crystal  space group  case  functional  remark  result  lab value
LaFeO3  Pnma  (010) plane strained biaxially by +0.75%  PET-OMat-S (machine-learned potential)  -  volume per atom 12.7 Å³/atom  unstrained LaFeO3 (Pnma): volume = 12.14 Å³/atom (275 K, diffraction)
GeSe2  -  ultrathin sheet, strained +1.6% along both in-plane axes  DFT (r2SCAN)  -  conduction band minimum below the vacuum level 5.81 eV  -
Ba3ZrTi2O9  Amm2  (100) plane strained biaxially by +2%  DFT (PBE)  -  unit-cell parameter a 11.96 Å; cell length b 6.026 Å; cell length c 6.080 Å; ρ 5.630 g/cc; average distance from each atom to its closest neighbor 2.111 Å; shortest Ba–neighbor distance in the first coordination shell 2.776 Å  -
Zn2In2O5  P63/mmc  biaxially strained by +3% in the (0001) plane, cell otherwise fixed  DFT (PBEsol)  -  average distance from each atom to its closest neighbor 2.056 Å; shortest O–neighbor distance in the first coordination shell 1.981 Å; longest O bond length in the first coordination shell 2.185 Å  -
Ge5Si9  R3m  +1.5% [0001] uniaxial strain  hybrid DFT (HSE06)  -  calculated electronic band gap 1.03 eV  -
Zr5C2As3  R-3m  -  MACE-MPA-0 (machine-learned potential)  -  lowest optical-branch frequency at the BZ center (negative for an imaginary mode) 76.01 cm-1  -
Sc2Ge2Te5  P3m1  P3m1 order with 36% unlike pairs  DFT (LDA)  -  average DOS within approximately ±0.4 eV of the Fermi level 0.242 states/eV per atom  -
wurtzite AlN  P63mc  -2.25% uniaxial strain along [11-20]  PET-OMat-S (machine-learned potential)  -  volume per atom 10.5 Å³/atom  unstrained AlN (P63mc): volume = 10.43 Å³/atom (diffraction)
GaAl2N3  P3m1  (10-10) plane strained biaxially by -0.75%  PBE+D3(BJ)  doubtful  hole effective mass mh* harmonically averaged over directions 0.581 mₑ  -
Cs2Fe3ZrF12  R-3m  -  PET-OMat-S (machine-learned potential)  without LO-TO splitting  highest optical phonon frequency at Γ 567 cm-1  -
GaAl3N4  P3m1  +3% biaxial strain in the (0001) plane, other dimensions held  GW (G0W0@PBE)  -  calculated Eg (direct) 4.334 eV  Al0.75Ga0.25N (alloy, wurtzite, P63mc): band gap = 5.25 eV (film, 300 K, deep-UV photoluminescence)
TiSiC2  P63mc  -  CHGNet 0.3.0 (machine-learned potential)  -  volume per atom 11.6 Å³/atom  -
SrSn2O3  P21/m  -  MS2  -  calculated Eg (direct) 1.793 eV  -
Co2PdNiGe4  Pm  +0.75% biaxial strain in the (001) plane  DFT (PBEsol)  -  average DOS within approximately ±0.2 eV of the Fermi level 0.430 states/eV per atom; strain energy per atom 1.073 meV per atom; avg. in-plane stress (+ = tension) 1.722 GPa  -
Mg3Na2P2S  P4/mmm  (001) plane strained biaxially by -0.8%  DFT (PBEsol)  -  strain perpendicular to the (001) plane 0.320 %  -
SnSi3Ge4  R3m  -  SevenNet-l3i5 (machine-learned potential)  -  volume per atom 23.6 Å³/atom  -
CrTiCN  Cm  (001) plane strained biaxially by +1.2%  DFT (LDA)  -  magnetization M 0.00 μB/atom  -
HfZrSe4  -  ultrathin sheet, uniaxial strain εxx = +3%, x ∥ shortest lattice vector  DFT (LDA)  -  transverse in-plane strain ε_trans -0.607 %  -
MgInAlO4  R3m  at 3 GPa  DFT (PBE)  without LO-TO splitting  highest optical phonon frequency at Γ 704 cm-1  -
GaBPSb  P3m1  (10-10) plane strained biaxially by -1.6%  DFT (LDA)  -  calculated electronic band gap 0.31 eV  -
HfMoN2  P-6m2  (0001) plane strained biaxially by -2%  PET-MAD-S 1.6 (machine-learned potential)  -  lowest optical-branch frequency at the BZ center (negative for an imaginary mode) 146.8 cm-1  -
Hf3MoN4  Pmn21  +0.8% [001] uniaxial strain  PET-MAD-S 1.6 (machine-learned potential)  -  strain energy per atom 0.950 meV per atom; uniaxial stress σ (positive in tension) 3.494 GPa  -
cuprite (Cu2O)  -  -  DFT (PBE)  -  unit-cell parameter a 4.309 Å; ρ 5.941 g/cc; average distance from each atom to its closest neighbor 1.866 Å; shortest Cu–neighbor distance in the first coordination shell 1.866 Å; longest Cu bond length in the first coordination shell 1.866 Å  a = 4.269 Å (cubic), density = 6 g/cm³ (293 to 298 K)
Y2TiAlO6  P4/mmm  -  MACE-MPA-0 (machine-learned potential)  -  lowest optical-branch frequency at the BZ center (negative for an imaginary mode) -108.9 cm-1  -